Task: estimate the r2SCAN+rVV10 result for MgPuO<sub>2</sub>(OH)<sub>4</sub>·2H<sub>2</sub>O [C2/m, monoclinic] (remark: the magnetic order is undecided).
Answer: magnetic moment per atom 0.1 Bohr magnetons per atom

Task: estimate the r²SCAN result for AgPdO3 [Im-3].
Answer: E<sub>f</sub> -0.3 eV/atom

Task: estimate the r2SCAN+rVV10 result for 2H-MoTe2 [P63/mmc].
Answer: density 7.54 g/cm3 and atomisation energy per atom 3.94 eV/atom
When it is measured, the density is 7.8 g/cm³ (2H (α)) and the cohesive energy is 4.05 eV per atom (heats of formation).

Q: What does r²SCAN give for RhRuUZn [P4/nmm, tetragonal]?
A: The density is 12.72 g/cm3, the atomisation energy per atom is 5.11 eV/atom and the N(E<sub>F</sub>) is 0.646 per eV per atom.

Q: What does r²SCAN give for BiO<sub>4</sub>Tl<sub>5</sub> [P-1, triclinic]?
A: The E<sub>f</sub> is -0.8 eV/atom.

Q: What does r²SCAN give for Cu<sub>3</sub>F<sub>2</sub>Mn<sub>2</sub>O<sub>4</sub> [C2/m, monoclinic]?
A: The site magnetic moment (max.) is 2.93 Bohr magnetons, the magnetisation μ<sub>0M</sub> is 0.00 T and the ferromagnetic stabilization energy relative to the lowest competing magnetic order is -15 meV per magnetic atom.

Q: What does PET-MAD, harmonic, on a structure that the potential relaxed and DFT didn't give for AcCdInO<sub>4</sub> [Pnma, orthorhombic]?
A: The lowest Γ-point optical phonon frequency from a machine-learned potential (negative if imaginary) is 38 1/cm, the highest Γ-point phonon frequency without LO-TO splitting (machine-learning potential) is 567 1/cm, the lowest phonon frequency at cell-doubling wavevectors from a machine-learning potential (negative if imaginary) is 24 1/cm, the most negative phonon frequency (MLIP, 0 if no imaginary modes) is 0 1/cm, the MLIP maximum phonon frequency is 576 1/cm and the average phonon frequency from a machine-learning interatomic potential is 263 1/cm.

Q: What does GGA-PBE give for AgPS<sub>3</sub> [C2/m, monoclinic]?
A: The V/N is 25 Å³/atom.

Task: estimate the r2SCAN+rVV10 result for Br<sub>5</sub>K<sub>2</sub>Pd [P4/mcc, tetragonal].
Answer: site magnetic moment (max.) 0.14 Bohr magnetons and magnetisation μ<sub>0M</sub> 0.00 T

Task: estimate the r²SCAN result for CCo<sub>3</sub>GaMn<sub>4</sub> [I4mm, tetragonal].
Answer: magnetic moment per atom 1.9 Bohr magnetons per atom

Q: What does GGA-PBE give for O<sub>2</sub>V [Pmn2<sub>1</sub>, orthorhombic]?
A: The V/N is 9 Å³/atom.
In the lab, O2V (P21/c) shows a volume of 9.79 Å³/atom (diffraction).

Task: estimate the r2SCAN+D4 result for AgPaSe<sub>3</sub> [R-3, rhombohedral].
Answer: density 7.08 g/cm3

Task: estimate the r2SCAN+rVV10 result for FeOF [Pmmn].
Answer: V/N 11 Å³/atom

Task: estimate the r²SCAN result for YPtAl2 [Cmcm].
Answer: density 7.38 g/cm3, signed distance to the hull of all other phases (positive above) -28 meV/atom, atomisation energy per atom 5.33 eV/atom and N(E<sub>F</sub>) 0.33 per eV per atom

Task: estimate the GGA-PBE result for Cl<sub>2</sub>FeGd<sub>4</sub>Mn [P3m1, trigonal].
Answer: site magnetic moment (max.) 7.43 Bohr magnetons, magnetisation μ<sub>0M</sub> 0.08 T, modulus of the electron spin polarization P(E<sub>F</sub>) 9 % and ferromagnetic stabilization energy relative to the lowest competing magnetic order -6.7 meV per magnetic atom

Q: What does r2SCANh give for CsNaMoO4 [Pna21]?
A: The theoretical minimum direct energy gap is 5.99 eV, the density is 3.53 g/cm3 and the signed distance to the hull of all other phases (positive above) is 22 meV/atom.

Task: estimate the HSE06 result for KGeBr3 [P213].
Answer: theoretical minimum direct energy gap 3.91 eV

Q: What does r2SCAN+D3 give for ClLaO<sub>2</sub>Sr [Cmcm, orthorhombic]?
A: The E<sub>f</sub> is -3.3 eV/atom.

Q: What does PBE0 give for SrLa2Ga2O7 [I4/mmm]?
A: The magnetic moment per atom is 0.0 Bohr magnetons per atom.

Q: What does r²SCAN give for LaMg<sub>3</sub>N<sub>3</sub> [P6<sub>3</sub>/mmc, hexagonal]?
A: The E<sub>f</sub> is -1.0 eV/atom.

Q: What does LDA give for Na<sub>2</sub>S<sub>4</sub>SnZn [I-4, tetragonal] (compare: mixture)?
A: The V<sub>LDA</sub> is 23.11 Å³/atom and the E<sub>form</sub> calculated within the LDA is -0.839 eV/atom.

Q: What does r²SCAN give for CaNa<sub>2</sub>O<sub>4</sub>Si [I-4, tetragonal]?
A: The magnetic moment per atom is 0.0 Bohr magnetons per atom.

Task: estimate the r²SCAN result for CaCuF<sub>6</sub>K [R-3m, rhombohedral].
Answer: E<sub>f</sub> -2.8 eV/atom

Task: estimate the HSE06 result for Ca<sub>3</sub>Te<sub>9</sub>Y<sub>4</sub> [R-3m, rhombohedral].
Answer: theoretical minimum direct energy gap 2.47 eV

Task: estimate the r²SCAN result for CoFeS<sub>2</sub> [R3m, rhombohedral].
Answer: E<sub>f</sub> -0.5 eV/atom

Task: estimate the r²SCAN result for BaCaCuHgO<sub>4</sub> [P4mm, tetragonal].
Answer: E<sub>f</sub> -1.8 eV/atom

Q: What does GGA-PBE give for NbTi [Pm-3m, cubic]?
A: The E<sub>f</sub> is 0.1 eV/atom.

Task: estimate the r²SCAN result for Au<sub>2</sub>Hg<sub>3</sub>S<sub>4</sub> [I222, orthorhombic].
Answer: density 8.12 g/cm3 and atomisation energy per atom 2.41 eV/atom

Q: What does HSE06 give for Al<sub>2</sub>LiNaTe<sub>4</sub> [Pc, monoclinic]?
A: The theoretical E<sub>gap</sub> is 3.2 eV.

Task: estimate the r²SCAN result for brookite TiO2 [Pbca].
Answer: driving force (−ΔE) for reaction with solid Si 1.03 eV per Si atom and relative mass increase Δm/m<sub>0</sub> for the first Si uptake step 5.3 %

Q: What does PBE+U linear response give for double perovskite FeO<sub>6</sub>OsSr<sub>2</sub> (transition: Néel)?
A: The Curie-Weiss temperature from linear response is -395 K.

Task: estimate the G0W0 with spin-orbit coupling result for BrCa<sub>2</sub>Cl<sub>5</sub>Cs<sub>2</sub> [I4/mmm, tetragonal].
Answer: theoretical E<sub>gap</sub> 7.9 eV